First-principles data

[DFT-PBE] tetragonal K2SnCl6 (space group P4/mnc), +2.4% biaxial strain in the (001) plane: length of lattice vector a = 7.374 Å, lattice constant c = 10.31 Å, ρ_calc = 2.425 g/cm^3, mean nearest-neighbour (NN) spacing = 2.662 Å, shortest Sn–X distance (X in the first shell) = 2.468 Å, maximum first-shell bond length around tin = 2.482 Å [measured: unstrained K2SnCl6 (P4/mnc): a = 7.058, c = 9.978 Å (diffraction); unstrained K2SnCl6 (cubic, Fm-3m): density 2.71 g/cm³]
[DFT-r2SCAN] CsBaI3 (space group Pnma): length of lattice vector a = 9.326 Å, unit-cell parameter b = 5.334 Å, lattice constant c = 20.42 Å, ρ_calc = 4.256 g/cm^3, mean nearest-neighbour (NN) spacing = 3.540 Å, shortest Ba–X distance (X in the first shell) = 3.423 Å [measured: CsBaI3 (phase not stated): density 4.8 g/cm³ (single crystal, Eu-doped)]
[DFT-PBEsol] wurtzite MgTe (space group P63mc), -1.5% biaxial strain in the (0001) plane: length of lattice vector a = 4.494 Å, lattice constant c = 7.516 Å, ρ_calc = 3.838 g/cm^3, mean nearest-neighbour (NN) spacing = 2.770 Å, shortest Mg–X distance (X in the first shell) = 2.770 Å, maximum first-shell bond length around magnesium = 2.788 Å [measured: unstrained MgTe (wurtzite, P63mc): a = 4.54, c = 7.39 Å (298 K), density 3.86 g/cm³ (calculated (X-ray) density)]
[PBE+U] CuCoCrO4 (space group Cmcm): length of lattice vector a = 5.702 Å, unit-cell parameter b = 8.584 Å, lattice constant c = 6.414 Å
[DFT-PBEsol] Cs2NaCoF6 (space group Fm-3m): length of lattice vector a = 8.652 Å, ρ_calc = 4.734 g/cm^3, mean nearest-neighbour (NN) spacing = 2.214 Å, shortest Co–X distance (X in the first shell) = 1.946 Å, maximum first-shell bond length around cobalt = 1.946 Å
[DFT-PBE] Sr2TiNbO6 (space group P4/mmm), ε_biax = -2% in the (001) plane: length of lattice vector a = 3.927 Å, lattice constant c = 8.104 Å, ρ_calc = 5.475 g/cm^3, mean nearest-neighbour (NN) spacing = 2.128 Å, shortest Nb–X distance (X in the first shell) = 1.963 Å, maximum first-shell bond length around niobium = 2.033 Å
[DFT-PBE] RuCoNi2Si8 (space group Cmmm), ε_biax = +0.75% in the (001) plane: length of lattice vector a = 7.830 Å, unit-cell parameter b = 11.05 Å, lattice constant c = 3.812 Å, ρ_calc = 5.055 g/cm^3, mean nearest-neighbour (NN) spacing = 2.349 Å, shortest Si–X distance (X in the first shell) = 2.336 Å
[DFT-PBE] Sr3Ru2O7 (space group I4/mmm): length of lattice vector a = 3.972 Å, lattice constant c = 20.47 Å, ρ_calc = 5.934 g/cm^3, mean nearest-neighbour (NN) spacing = 2.138 Å, shortest Sr–X distance (X in the first shell) = 2.460 Å, maximum first-shell bond length around strontium = 2.819 Å [measured: a = 3.89, c = 20.552 Å (diffraction)]
[DFT-PBE] RuIn3 (space group P4_2/mnm), +3% uniaxial deformation along [110]: length of lattice vector a = 7.189 Å, lattice constant c = 7.252 Å, ρ_calc = 7.900 g/cm^3, mean nearest-neighbour (NN) spacing = 2.709 Å, shortest Ru–X distance (X in the first shell) = 2.686 Å, maximum first-shell bond length around ruthenium = 3.204 Å [measured: unstrained RuIn3 (P42/mnm): a = 6.995, c = 7.236 Å (powder X-ray diffraction)]
[PBE+U] SrMn3Ge4O12 (space group Im-3): length of lattice vector a = 7.496 Å
[DFT-PBEsol] Pb3SnRu2O9 (space group P4/mmm): length of lattice vector a = 3.983 Å, lattice constant c = 11.96 Å, ρ_calc = 9.511 g/cm^3, mean nearest-neighbour (NN) spacing = 2.133 Å, shortest O–X distance (X in the first shell) = 1.933 Å, maximum first-shell bond length around oxygen = 2.080 Å
[DFT-r2SCAN] TaNbO5 (space group P2/m) (remark: doubtful): length of lattice vector a = 5.606 Å, lattice constant c = 12.10 Å
[DFT-PBE] cubic PbHfO3 (space group Pm-3m), at 6 GPa: length of lattice vector a = 4.106 Å, ρ_calc = 10.40 g/cm^3, mean nearest-neighbour (NN) spacing = 2.223 Å, shortest O–X distance (X in the first shell) = 2.053 Å, maximum first-shell bond length around oxygen = 2.053 Å, volume strain ε_V = -3.294 %
[PBE+D3(BJ)] AlB3N4 (space group Imm2), under an applied pressure of 1.5 GPa: length of lattice vector a = 2.634 Å, unit-cell parameter b = 12.24 Å, lattice constant c = 4.701 Å, ρ_calc = 2.530 g/cm^3, mean nearest-neighbour (NN) spacing = 1.497 Å, shortest Al–X distance (X in the first shell) = 1.658 Å
[DFT-PBEsol] SnSi4 (space group R3m), ε_biax = +0.75% in the (0001) plane: length of lattice vector a = 4.023 Å, lattice constant c = 48.98 Å, ρ_calc = 3.354 g/cm^3, mean nearest-neighbour (NN) spacing = 2.398 Å, shortest Sn–X distance (X in the first shell) = 2.521 Å, maximum first-shell bond length around tin = 2.593 Å
[DFT-PBE] Cd3Ga2SnO8 (space group Cm), ε_biax = -2% in the (100) plane: length of lattice vector a = 18.71 Å, unit-cell parameter b = 3.332 Å, lattice constant c = 5.924 Å, ρ_calc = 6.555 g/cm^3, mean nearest-neighbour (NN) spacing = 2.047 Å, shortest Cd–X distance (X in the first shell) = 2.163 Å
[DFT-PBE] SrPbCl4 (space group R-3m): length of lattice vector a = 4.992 Å, lattice constant c = 24.37 Å, ρ_calc = 4.135 g/cm^3, mean nearest-neighbour (NN) spacing = 3.048 Å, shortest Cl–X distance (X in the first shell) = 3.043 Å, maximum first-shell bond length around chlorine = 3.057 Å
[DFT-PBEsol] GeHf2O6 (space group C222), under an applied pressure of 2 GPa: length of lattice vector a = 5.933 Å, unit-cell parameter b = 9.954 Å, lattice constant c = 6.448 Å, ρ_calc = 4.584 g/cm^3, mean nearest-neighbour (NN) spacing = 1.816 Å, shortest O–X distance (X in the first shell) = 1.733 Å
[DFT-PBE] AlTaO4 (space group C2/m), -1.5% biaxial strain in the (001) plane: length of lattice vector a = 12.08 Å, unit-cell parameter b = 3.755 Å, lattice constant c = 6.568 Å, ρ_calc = 6.355 g/cm^3, mean nearest-neighbour (NN) spacing = 1.864 Å, shortest O–X distance (X in the first shell) = 1.821 Å [measured: AlTaO4 (C2/m): a = 12.135, b = 3.776, c = 6.449 Å (database entry for the structure in Z. Anorg. Allg. Chem. 596, on the paper's own axes); unstrained AlTaO4 (alumotantite, Pbcn): density 7.47 g/cm³]
[DFT-PBEsol] Ag3Au3Sb2 (space group R3m): length of lattice vector a = 4.754 Å, lattice constant c = 23.27 Å, ρ_calc = 12.67 g/cm^3, mean nearest-neighbour (NN) spacing = 2.882 Å, shortest Ag–X distance (X in the first shell) = 2.851 Å, maximum first-shell bond length around silver = 3.366 Å
[DFT-PBE] V11CoB8 (space group P2/m): length of lattice vector a = 5.692 Å, unit-cell parameter b = 3.026 Å, lattice constant c = 11.37 Å, conventional unit-cell parameter β = 90.00 deg
[PBE+U] Mn5InO7 (space group P6_3/mmc): length of lattice vector a = 3.481 Å, lattice constant c = 33.34 Å
[DFT-PBE] PbB2SiO6 (space group R-3): length of lattice vector a = 4.744 Å, lattice constant c = 16.50 Å, ρ_calc = 5.468 g/cm^3, mean nearest-neighbour (NN) spacing = 1.549 Å
[DFT-PBE] InAlO3 (space group R32): length of lattice vector a = 5.240 Å, lattice constant c = 13.76 Å, ρ_calc = 5.777 g/cm^3, mean nearest-neighbour (NN) spacing = 1.991 Å